MACE-MPA-0 (machine-learned potential) run on CaPb₃ [Pm3̄m, cubic] finished: modulus of rigidity (Hill average) = 14.90 GPa, Young's modulus E in the Hill approximation = 39.24 GPa, C11 = 50.19 GPa, C12 = 28.32 GPa, C44 = 18.34 GPa, isotropic Poisson ratio (VRH) = 0.316
GFN1-xTB (tight binding) run on Pt₇Al [Fm3̄m, cubic] finished: modulus of rigidity (Hill average) = 13.82 GPa, Young's modulus E in the Hill approximation = 40.48 GPa, C11 = 221.8 GPa, C12 = 173.0 GPa, C44 = 9.26 GPa, isotropic Poisson ratio (VRH) = 0.464
r2SCAN+D3(BJ) run on C6H12AgN2O8 [P-1], +2.4% biaxial strain in the (001) plane finished: near-Fermi-level density of states (DOS, window half-width ≈ 0.4 eV) = 0.097 states/eV per atom, energy relative to the unstrained structure = 0.938 meV per atom, ⟨σ∥⟩ (tension positive) = 0.676 GPa
PET-OMat-S (machine-learned potential) run on Ag2CuIn2 [C2/m] finished: lowest optical phonon frequency at Γ (imaginary shown as negative) = 36.85 cm-1
SCAN+rVV10 run on Ga₇N₂P₅ [I4̄m2, tetragonal], +1.5% uniaxial strain along [001] finished: calculated bandgap energy = 0.57 eV
r2SCAN run on Sr₂ZrSnO₆ [C2/m, monoclinic], on the lattice of Sr2ZrTiO6 finished: modulus of rigidity (Hill average) = 75.68 GPa, Young's modulus E in the Hill approximation = 202.0 GPa, isotropic Poisson ratio (VRH) = 0.334, aggregate compressional wave velocity VP = 7.011 km/s, transverse acoustic velocity vT in polycrystalline form = 3.497 km/s
WC run on BaSBr [C2/m, monoclinic] finished: volume = 32.5 Å^3/atom
r2SCAN run on titanite-type CaGe₂O₅ [C2/c, monoclinic] finished: electron effective mass m* = 0.35 mₑ
LDA run on ordered Ga₀.₈Al₀.₂Sb [Cm, monoclinic], -0.8% biaxial strain in the (11-20) plane finished: volume = 27.6 Å^3/atom
BEEF-vdW run on LuAu₂Sn [Fm3̄m, cubic] finished: near-Fermi-level density of states (DOS, window half-width ≈ 0.4 eV) = 0.333 states/eV per atom
PET-OMat-S (machine-learned potential) run on Ti₆RuRh [I4/mmm, tetragonal] finished: C44 = 73.64 GPa, isotropic Poisson ratio (VRH) = 0.306, aggregate compressional wave velocity VP = 5.867 km/s, transverse acoustic velocity vT in polycrystalline form = 3.103 km/s, ΘD (elastic) = 410.7 K
PBEsol run on LuCoF₅ [C2/c, monoclinic] finished: maximum spin magnetic moment on a single atom = 2.684 μB
TASK run on Ag₂SiSe₃ [Cc, monoclinic] finished: electron effective mass m* = 0.26 mₑ
AM05 run on Li₂MgCl₄ [Cmmm, orthorhombic] finished: electron effective mass m* = 0.40 mₑ
WC run on TiTcPtAl [F-43m] finished: volume = 14.3 Å^3/atom
PBEsol run on CoCu₃Al₄ [P4/mmm, tetragonal] finished: magnetization M = 0.03 μB/atom
MS-B86bl run on Al₄N₃P [Cm, monoclinic] finished: volume = 12.8 Å^3/atom
r2SCAN run on SnGa₂GeP₄ [Fmm2, orthorhombic] finished: volume = 21.4 Å^3/atom
r2SCAN+D3(BJ) run on SnPt₃S₈ [C2/m, monoclinic] finished: calculated bandgap energy = 1.19 eV
optB86b-vdW run on WZ indium phosphide finished: calculated Eg^dir = 0.589 eV [lab value: InP (P63mc): band gap 1.42 eV (nanostructure, 300 K, photoluminescence)]
SevenNet-0 (machine-learned potential) run on RhCo₃Ni₂Ga₆ [I4/mmm, tetragonal], -3% biaxial strain in the (110) plane finished: energy relative to the unstrained structure = 3.098 meV per atom, ⟨σ∥⟩ (tension positive) = -1.298 GPa
r2SCAN+SOC run on V₆Cr₂Mo₃In [Immm, orthorhombic] finished: near-Fermi-level density of states (DOS, window half-width ≈ 0.4 eV) = 0.776 states/eV per atom
AM05 run on V2CuGa [Ama2] finished: near-Fermi-level density of states (DOS, window half-width ≈ 0.2 eV) = 0.938 states/eV per atom
r2SCAN+rVV10 run on C₁₈H₄F₄N₄S₄ [P1̄, triclinic], at 4.5 GPa finished: direction-averaged hole mass mh (harmonic mean) = 1.170 mₑ